GW (G₀W₀@LDA) run on beta-lithium antimonide finished: calculated smallest direct gap = 3.133 eV [experiment: Li3Sb (Fm-3m): smallest direct gap 3.1 eV (film, optical)]